Relaxed structures from a DFT study of interstitial Mn in InAs (F-43m)

They can include metastable forms and reference structures, such as a clean host or a free molecule. Learned potentials proposed many of the starting structures, and made any amorphous part.

A periodic cell (As27In27Mn, charge -2, net moment 3 μB), relaxed in DD-RSH-CAM:
55
Lattice="9.1235 0 -9.1235 0 9.1235 -9.1235 9.1235 9.1235 0" pbc="T T T"
As 13.707 13.645 -16.755
As 16.747 16.733 -16.76
As 10.637 10.703 -16.673
In 12.167 9.344 -14.985
As 16.849 13.517 -13.92
As 13.658 16.748 -13.801
As 10.7 7.591 -13.707
As 7.697 10.691 -13.722
As 13.768 10.795 -13.562
As 10.841 13.529 -13.5
In 15.342 15.053 -12.462
In 9.296 9.207 -12.211
In 6.089 12.079 -12.168
In 9.11 15.112 -12.233
Mn 12.485 15.077 -11.926
In 12.767 12.267 -11.542
As 7.758 7.561 -10.959
As 10.67 4.483 -10.691
As 13.699 7.62 -10.664
As 16.712 10.686 -10.66
As 10.598 16.693 -10.65
As 4.58 10.521 -10.649
As 10.742 10.7 -10.646
As 7.593 13.631 -10.65
As 5.15 5.845 -9.987
In 14.846 12.267 -9.466
In 5.887 8.562 -9.383
In 9.041 6.015 -9.254
In 9.025 11.975 -9.152
In 9.111 0.097 -9.115
In 12.118 9.085 -9.095
In 3.072 12.1 -9.143
In 2.867 6.154 -8.784
As 7.406 10.348 -7.861
As 7.464 4.489 -7.76
As 10.58 7.481 -7.673
As 13.684 10.643 -7.64
As 10.529 13.514 -7.586
As 4.412 7.743 -7.341
In 6.013 6.02 -6.157
In 9.015 9.041 -6.221
In 6.12 11.988 -6.239
In 6.145 0.085 -6.131
In 9.11 3.235 -6.134
In 12.098 6 -6.122
In 0.057 6.098 -6.132
In 12.152 12.074 -6.071
As 10.561 10.522 -4.661
As 4.553 4.48 -4.561
As 7.582 7.5 -4.615
In 6.144 9.11 -3.095
In 12.141 9.147 -3.104
In 9.151 12.092 -3.102
In 3.071 6.056 -3.044
In 6.082 6.077 -0.029

A periodic cell (As27In27Mn, charge -2, net moment 5 μB), relaxed in DD-RSH-CAM:
55
Lattice="9.1235 0 -9.1235 0 9.1235 -9.1235 9.1235 9.1235 0" pbc="T T T"
As 13.7 13.626 -16.764
As 10.623 10.676 -16.683
As 16.734 16.716 -16.744
In 12.067 15.051 -15.242
In 12.139 9.284 -15.018
As 16.782 13.535 -13.806
As 13.663 16.66 -13.811
As 10.67 7.569 -13.703
As 7.672 10.663 -13.738
As 13.743 10.731 -13.576
As 10.82 13.435 -13.526
In 6.376 6.185 -12.373
In 9.11 15.062 -12.284
In 9.35 9.275 -12.231
In 6.092 12.087 -12.19
Mn 12.449 15.107 -11.896
In 12.75 12.313 -11.617
As 7.89 7.696 -10.807
As 10.669 4.487 -10.693
As 13.697 7.619 -10.662
As 4.567 10.545 -10.671
As 7.592 13.627 -10.658
As 10.542 16.682 -10.687
As 10.789 10.731 -10.631
As 16.706 10.67 -10.648
As 5.208 6.052 -10.026
In 14.784 12.315 -9.554
In 5.884 8.659 -9.356
In 9.038 5.952 -9.196
In 9.051 12.007 -9.152
In 9.083 0.085 -9.114
In 12.129 9.083 -9.074
In 3.049 12.092 -9.149
In 2.853 6.201 -8.857
As 7.417 4.376 -7.819
As 7.443 10.397 -7.806
As 10.594 7.458 -7.664
As 13.697 10.656 -7.646
As 10.555 13.539 -7.582
As 4.433 7.699 -7.348
In 9.07 3.22 -6.155
In 6.046 5.961 -6.199
In 9.037 9.017 -6.207
In 6.096 12.004 -6.197
In 6.108 0.072 -6.144
In 12.16 12.057 -6.072
In 9.129 15.184 -6.102
As 10.584 10.504 -4.651
As 4.552 4.485 -4.574
As 7.574 7.47 -4.644
In 6.168 9.09 -3.098
In 12.152 9.095 -3.083
In 9.163 12.053 -3.073
In 3.077 6.06 -3.045
In 6.077 6.073 -0.03

A periodic cell (As27In27Mn, net moment 3 μB), relaxed in DD-RSH-CAM:
55
Lattice="9.1235 0 -9.1235 0 9.1235 -9.1235 9.1235 9.1235 0" pbc="T T T"
As 10.647 10.65 -16.728
As 13.707 13.678 -16.736
As 16.716 16.73 -16.716
In 9.114 6.11 -15.192
In 12.143 9.131 -15.197
In 15.199 12.175 -15.197
As 10.636 7.612 -13.671
As 13.703 10.627 -13.696
As 7.58 10.651 -13.662
As 10.633 13.687 -13.675
As 16.733 13.687 -13.686
As 13.681 16.738 -13.679
In 6.17 6.104 -12.151
In 9.111 9.132 -12.165
In 12.137 12.031 -12.173
Mn 12.133 15.181 -12.173
In 9.125 3.066 -12.15
In 12.158 6.104 -12.148
In 15.191 9.13 -12.142
As 10.645 4.575 -10.632
As 7.614 7.628 -10.608
As 13.679 7.617 -10.628
As 10.614 10.627 -10.606
As 4.571 10.662 -10.614
As 16.718 10.67 -10.649
As 7.573 13.678 -10.604
As 13.667 13.68 -10.643
As 10.626 16.738 -10.631
In 9.061 0.037 -9.089
In 6.099 3.023 -9.084
In 12.159 3.055 -9.115
In 9.132 6.092 -9.115
In 15.192 6.101 -9.117
In 6.086 9.145 -9.098
In 12.165 9.131 -9.115
In 9.113 12.178 -9.11
In 3.031 6.105 -9.017
As 7.593 4.599 -7.59
As 4.574 7.627 -7.573
As 10.626 7.639 -7.604
As 7.607 10.66 -7.581
As 13.658 10.671 -7.589
As 10.622 13.689 -7.575
In 12.156 6.077 -6.194
In 6.096 0.038 -6.124
In 9.076 3.012 -6.11
In 3.033 3.068 -6.059
In 6.066 6.091 -6.054
In 9.116 9.138 -6.069
As 7.577 7.64 -4.561
As 10.628 10.669 -4.556
As 4.55 4.577 -4.538
In 3.039 0.091 -3.023
In 6.068 3.056 -3.028
In 8.987 6.077 -3.034

A periodic cell (As27In27Mn, charge +5, net moment 4 μB), relaxed in DD-RSH-CAM with forces of up to 0.11 eV/Å left:
55
Lattice="9.1235 0 -9.1235 0 9.1235 -9.1235 9.1235 9.1235 0" pbc="T T T"
As 13.709 13.644 -16.751
As 10.678 10.634 -16.725
As 16.73 16.689 -16.735
In 12.159 9.116 -15.195
As 10.645 7.579 -13.687
As 7.614 10.638 -13.661
As 13.705 10.605 -13.708
As 16.75 13.645 -13.712
As 10.654 13.666 -13.684
As 13.706 16.713 -13.705
In 6.221 6.086 -12.167
In 12.163 6.091 -12.165
In 9.139 9.121 -12.173
In 15.194 9.114 -12.163
In 12.17 12.047 -12.168
Mn 12.179 15.242 -12.162
As 10.649 4.543 -10.655
As 16.723 10.628 -10.681
As 13.688 13.662 -10.654
As 7.627 7.611 -10.624
As 13.685 7.576 -10.649
As 4.592 10.642 -10.621
As 10.631 10.606 -10.629
As 7.586 13.645 -10.627
As 10.635 16.712 -10.637
In 9.074 0.069 -9.067
In 6.141 3.003 -9.078
In 9.143 6.082 -9.142
In 6.101 9.14 -9.109
In 12.175 9.117 -9.138
In 9.129 12.17 -9.127
In 3.049 6.086 -8.997
As 7.606 4.586 -7.605
As 4.587 7.609 -7.585
As 10.628 7.604 -7.625
As 7.613 10.638 -7.602
As 13.662 10.631 -7.613
As 10.629 13.646 -7.587
In 12.176 6.087 -6.212
In 6.151 0.068 -6.142
In 9.087 3.012 -6.132
In 3.052 3.051 -6.073
In 0.014 6.09 -6.078
In 6.067 6.078 -6.067
In 9.118 9.131 -6.094
In 6.086 12.167 -6.086
As 4.554 4.545 -4.556
As 7.586 7.602 -4.585
As 10.627 10.638 -4.59
In 3.051 0.122 -3.041
In 0.018 3.05 -3.043
In 6.074 3.055 -3.049
In 9.002 6.086 -3.04
In 3.042 3.055 -0.018
In 6.077 6.09 -0.013
